hexagonal Ti₄GaGe in #187 (with the lattice vectors of Ti₄GaSn) was studied in HSE (remark: without LO-TO splitting), where its highest zone-center phonon equals 290 cm⁻¹.
trigonal SrYPt₂Zn₂ in #164 was studied in GGA-PBEsol (remark: without LO-TO splitting), where its highest zone-center phonon equals 204 cm⁻¹.
Within r²SCAN, MgAl2O4 in Imma (remark: without LO-TO splitting) is found to have a highest zone-center phonon of 773 cm⁻¹. When MgAl2O4 (cubic spinel, Fd-3m) is measured, the highest zone-centre phonon is 768 cm⁻¹ (single crystal, confocal Raman).
trigonal CuAlS₂ (copper aluminum disulfide) in #156 was studied in r²SCAN (remark: without LO-TO splitting), where its highest zone-center phonon equals 450 cm⁻¹. In experiments on CuAlS2 (I-42d), the highest zone-centre phonon is 446 cm⁻¹ (single crystal, 300 K, Raman scattering).
Within HSE, rhombohedral InGeTe₂ in #166 ((0001) biaxial strain, ε = +1.5%) (remark: without LO-TO splitting) is found to have a highest zone-center phonon of 145 cm⁻¹.
hexagonal RbBrF₂ in #194 was studied in r²SCAN (remark: without LO-TO splitting), where its highest zone-center phonon equals 503 cm⁻¹.
tetragonal V₄GaSi in #123 was studied in GGA-PBEsol (remark: without LO-TO splitting), where its highest zone-center phonon equals 378 cm⁻¹.
tetragonal Ti₃Pt₃Ge₂Si in #119 was studied in GGA-PBEsol (remark: without LO-TO splitting), where its highest zone-center phonon equals 334 cm⁻¹.
monoclinic Nb₃WB₄ in #8 was studied in PET-OMat-S (machine-learned potential) (remark: without LO-TO splitting), where its highest zone-center phonon equals 621 cm⁻¹.
33R-silicon carbide ((112̄0) biaxial strain, ε = -0.5%) was studied in GGA-PBEsol (remark: without LO-TO splitting), where its highest zone-center phonon equals 954 cm⁻¹. When unstrained SiC (3C (zinc blende), F-43m) is measured, the highest zone-centre phonon is 797.5 cm⁻¹ (292 K, FTIR reflectance).
monoclinic Ge₂BiGaSe₅ in #8 was studied in r²SCAN (remark: without LO-TO splitting), where its highest zone-center phonon equals 265 cm⁻¹.
tetragonal Nb₃Pt₂ in #139 was studied in r²SCAN (remark: without LO-TO splitting), where its highest zone-center phonon equals 239 cm⁻¹.
Within GGA-PBEsol, orthorhombic Ag₂GeSiS₄ in #42 (remark: without LO-TO splitting) is found to have a highest zone-center phonon of 509 cm⁻¹.
cubic Sr₃ZnO in #221 was studied in GGA-PBEsol (remark: without LO-TO splitting), where its highest zone-center phonon equals 225 cm⁻¹.
tetragonal NbNi₂Cu in #139 was studied in GGA-PBEsol (remark: without LO-TO splitting), where its highest zone-center phonon equals 247 cm⁻¹.
orthorhombic CsCuSe in #63 was studied in GGA-PBEsol (remark: without LO-TO splitting), where its highest zone-center phonon equals 332 cm⁻¹.
Pt2Si in I4/mmm (+2.4% biaxial strain in the (100) plane, other dimensions held) was studied in PET-OMAD-S (machine-learned potential) (remark: without LO-TO splitting), where its highest zone-center phonon equals 304 cm⁻¹.
Within rVV10, AuC2N3 in Cmcm (-2.4% biaxial strain in the (001) plane) (remark: without LO-TO splitting) is found to have a highest zone-center phonon of 2352 cm⁻¹.
tetragonal Nb₅Fe in #123 ((001) biaxial strain, ε = -0.8%) was studied in MEAM (force field) (remark: without LO-TO splitting), where its highest zone-center phonon equals 221 cm⁻¹.
Within HISS, hexagonal TiAl₂ in #180 (remark: without LO-TO splitting) is found to have a highest zone-center phonon of 378 cm⁻¹.
Within PBEsol+D3(BJ), Li2CuGaF6 in C2/m (remark: without LO-TO splitting) is found to have a highest zone-center phonon of 581 cm⁻¹.
Within GGA-PBEsol, tetragonal La₂IrCuC in #123 (remark: without LO-TO splitting) is found to have a highest zone-center phonon of 841 cm⁻¹.
RbCaH2F in P4/mmm (+1.6% uniaxial strain along [100]) was studied in N12 (remark: without LO-TO splitting), where its highest zone-center phonon equals 1104 cm⁻¹.
Within HISS+SOC, tetragonal LiCu₂VSe₄ in #111 (remark: without LO-TO splitting) is found to have a highest zone-center phonon of 420 cm⁻¹.